Computed values

According to BEEF-vdW, Ba2RuHgN (P4/mmm) has a volume per atom of 26.7 Å3/atom. At the PBEsol level, MgVPO₆ (Cm, #8) (remark: doubtful) shows an electron effective mass of 2.49 m_0. According to r2SCAN+D3(BJ), TeBr (C2/m, #12) (+1.12% shear deformation between [010] and [100]) has a calculated band gap of 0.96 eV. According to LDA, VGe2 (P6222) has a volume per atom of 13.8 Å3/atom. At the MACE-MPA-0 (machine-learned potential) level, Ta4Ni (I4/m) shows a volume per atom of 16.7 Å3/atom. According to HSE06, V₂Cr₄C₃N₃ (P3m1, #156) has a calculated band gap of 0.00 eV. At the rVV10 level, carbon diselenide (CSe₂) (P4₂/mnm, #136) shows a Voigt–Reuss–Hill shear modulus of 2.14 GPa, an aggregate Young's modulus Y (VRH) of 5.88 GPa, an elastic constant C11 of 8.41 GPa, an elastic constant C12 of 7.07 GPa and an elastic constant C13 of 7.88 GPa. According to HSE06, K3Li2Nb5O15 (P4/mbm) (-1.5% biaxial strain in the (110) plane) has a volume per atom of 12.3 Å3/atom. According to LDA, GaCdBi₂ (Fm3̄m, #225) (remark: without LO-TO splitting) has a highest phonon wavenumber at q = 0 (without LO–TO splitting) of 89 cm⁻¹. At the PET-OMAD-S (machine-learned potential) level, Cs₃Rb₂AuSbAs (R3m, #160) shows a volume per atom of 38.8 Å3/atom. According to r2SCAN+rVV10, C₆H₁₈Cr₂N₁₂ (R3̄, #148) (-1.6% strain applied along the [11̄00] axis) has a volume per atom of 9.9 Å3/atom. According to r2SCAN+D3(BJ), xenon (Xe) (Im3̄m, #229) (under 0.5 GPa pressure) has a median optical excitation energy of 10.60 eV. According to PBEsol, MnPt₂Sb (I4/mmm, #139) (fixed MnRh₂Sb cell) has an average DOS within approximately ±0.2 eV of the Fermi level of 0.635 states/eV per atom, a Fermi velocity averaged over the Fermi surface of 3.748 10⁵ m/s, a spin polarization near EF of 9.30 %, a largest on-site spin moment of 3.592 μ_B, an E_MCA (positive: easy axis, negative: easy plane) of -1.017 meV atom⁻¹ and an E_MCA/V (easy axis positive) of -10.96 MJ/m³. At the PBEsol level, Cs₂RbRhO₆ (Fm3̄m, #225) (+1% equibiaxial strain in (001)) shows a volume per atom of 18.9 Å3/atom. At the RPA@r2SCAN level, Nb₃Au₂ (I4/mmm, #139) shows an E_form of -0.18 eV per atom. According to PET-OMat-S (machine-learned potential), Cs₂TlCl₅ (I4mm, #107) (+1.5% strain applied along the [110] axis) has a volume per atom of 39.8 Å3/atom. In the lab, unstrained Cs2TlCl5 (Pnma) shows a volume of 32.49 Å³/atom (diffraction). At the PBEsol+DMFT level, BaNiPdP₄ (I4̄m2, #119) (-1% strain applied along the [100] axis) shows a largest paramagnetic-state d-shell local moment at long times of 0.063 μ_B, a maximum instantaneous local moment of a d shell of 0.978 μ_B and a QP mass enhancement of 1.108. According to vdW-DF, Sc₄BiTe₂Se (I4/mmm, #139) has a calculated band gap of 0.00 eV. According to vdW-DF2, YNi3B2 (P6/mmm) has a calculated band gap of 0.00 eV. At the PBEsol level, SmLuSi (I4/mmm, #139) shows an average DOS within approximately ±0.2 eV of the Fermi level of 4.224 states/eV per atom, a spin polarization near EF of 92.54 % and a largest on-site spin moment of 5.478 μ_B. At the optB88-vdW level, Au₂AgCu₂In (P6̄m2, #187) shows an average DOS within approximately ±0.2 eV of the Fermi level of 0.291 states/eV per atom. According to r2SCAN, HfNb₂P (Cmcm, #63) (under 10 GPa pressure) has a distance from Hf to its farthest first-shell neighbor of 3.444 Å and a ΔV/V of -4.844 %. At the WC level, SrSnTeO6 (P312) shows a calculated band gap of 2.82 eV. At the r2SCAN+D3(BJ) level, C6H4ClN3 (Fdd2) shows a volume per atom of 11.3 Å3/atom. Experiment gives it a volume of 11.94 Å³/atom (293 K, diffraction).